Simulation summary

According to PBE, Bi2ZnB2O7 [Pba2, no. 32] has an electronic permittivity of 4.60.
When OsAs2 (Pnnm) is measured, the optical gap is 0.9 eV (298 K, approximate, diffuse reflectance). At the LC-ωPBE level, omeiite (OsAs2) [Pnnm, no. 58] (at the r²SCAN equilibrium geometry) shows a calculated band gap of 5.48 eV.
According to vdW-DF-cx, WB4 [P6_3/mmc, no. 194] has a lattice constant a of 2.948 Å and a lattice constant c of 10.995 Å.
According to rev-vdW-DF2, CaMg2Bi2 [P-3m1] has a formation energy of -0.60 eV/atom.
Measurements on ZrGeO4 (I41/a) find a volume of 10.41 Å³/atom (diffraction). At the vdW-DF-cx level, scheelite-type ZrGeO4 shows a volume of 10.5 Å³/atom.
When ZnSnAs2 (I-42d) is measured, the band gap is 0.67 eV. According to HISS, chalcopyrite ZnSnAs2 [I-42d, no. 122] (based on the r²SCAN-rVV10 crystal structure) has a calculated band gap of 1.09 eV.
Measurements on Tl2O3 (Ia-3) find a volume of 14.65 Å³/atom (diffraction). According to vdW-DF-cx, bixbyite-type Tl2O3 has a volume of 15.0 Å³/atom.
As measured, Sr3Ga3TaSi2O14 (P321) has a volume of 13.15 Å³/atom (diffraction). At the r2SCANh level, langasite-type Sr3Ga3TaSi2O14 shows a volume of 13.1 Å³/atom.
Measurements on YbIn3 (Pm-3m) find a volume of 24.51 Å³/atom (diffraction). At the PBE0 level, L12 YbIn3 shows a volume of 25.5 Å³/atom.
In the lab, MnF2 (P42/mnm) shows a C33 of 165.3 GPa (295 K, average of earlier room-temperature measurements), a C44 of 32.01 GPa (single crystal, 200 K, ultrasonic velocity) and a C66 of 69.4 GPa (rutile, single crystal, resonance frequency). According to SCAN, rutile MnF2 [P4_2/mnm, no. 136] has an elastic constant C33 of 173 GPa, an elastic constant C44 of 27.7 GPa and an elastic constant C66 of 76.3 GPa.
As measured, TiNi (Pm-3m) has a bulk modulus of 140 GPa (B2). At the optB88-vdW level, CsCl-type TiNi shows a bulk modulus of 166 GPa.
At the HSE06+D3 level, rhombohedral CsGeBr3 [R3m, no. 160] shows a calculated least direct gap of 1.40 eV.
Experimentally, LaOs2 (P63/mmc) has a = 5.419, c = 9.083 Å (MgZn2 type (C14)). At the LAK level, hexagonal Laves phase LaOs2 shows a lattice constant a of 5.439 Å and a lattice constant c of 9.379 Å.
As measured, PrB6 (Pm-3m) has a volume of 10.00 Å³/atom (diffraction). At the LAK level, PrB6 [Pm-3m] shows a volume of 10.3 Å³/atom.
As measured, MgWO4 (P2/c) has a volume of 10.98 Å³/atom (diffraction). At the PBE+D3 level, wolframite-type MgWO4 shows a volume of 11.1 Å³/atom.
As measured, BaYb2CuO5 (Pnma) has a volume of 13.28 Å³/atom (diffraction). At the PBE+D3 level, Yb-211 (BaYb2CuO5) shows a volume of 13.3 Å³/atom.